Q: What does HSE06@PBE give for the (100) face of orthorhombic ordered Ga₀.₈Al₀.₂P in Imm2 (slab thickness = 3.9 Å)?
A: The calculated smallest direct gap is 2.712 eV.

Q: What does PBE give for the (100) face of monoclinic Ga₂O₃ (slab thickness = 6.0 Å)?
A: The calculated smallest direct gap is 2.238 eV.
In the lab, bulk Ga2O3 (β, monoclinic, C2/m) shows a smallest direct gap of 4.76 eV.

Task: estimate the WC result for TiPdSi in F-43m.
Answer: calculated smallest direct gap 1.493 eV

Task: estimate the PBE0@PBE result for a sheet of HfZrS3Se in Pm (2 layers).
Answer: calculated smallest direct gap 2.346 eV

Q: What does WC give for the (112̄0) face of rhombohedral ordered Mg₀.₅Cd₀.₅Se in R3m (slab thickness = 8.5 Å)?
A: The calculated smallest direct gap is 1.956 eV.

Task: estimate the revPBE result for the (11-20) surface of GaAl2AsSb2 in P3m1 (4.3 Å film).
Answer: calculated smallest direct gap 1.595 eV

Task: estimate the PBE result for the (010) face of orthorhombic Ge₅Si in Imm2 (12.1-Å-thick slab passivated with hydrogen).
Answer: calculated smallest direct gap 1.003 eV

Q: What does r²SCAN give for the (112̄0) face of rhombohedral In₄NAs₃ in R3m (slab thickness = 6.1 Å)?
A: The calculated smallest direct gap is 0.885 eV.

Task: estimate the HSE06 result for the (010) face of monoclinic ordered Al₀.₇₅In₀.₂₅N in Cm (slab thickness = 4.8 Å).
Answer: calculated smallest direct gap 2.216 eV

Q: What does HSE06@PBE give for an atomically thin sheet of rhombohedral Sb₂S₃ in R3̄m (thickness 1 layer)?
A: The calculated smallest direct gap is 1.402 eV.
When bulk Sb2S3 (Pnma) is measured, the smallest direct gap is 1.72 eV (single crystal, optical absorption).

Q: What does HSE06@PBE give for the (010) face of orthorhombic Ta₂O₅ in Cmmm (slab thickness = 6.6 Å)?
A: The calculated smallest direct gap is 4.741 eV.
As measured, bulk Ta2O5 (Amm2) has a band gap of 4.0 eV (powder, diffuse reflectance).

Task: estimate the PBE result for the (112̄0) face of trigonal In₂AgKSe₂ in P3̄m1 (slab thickness = 4.1 Å).
Answer: calculated smallest direct gap 1.013 eV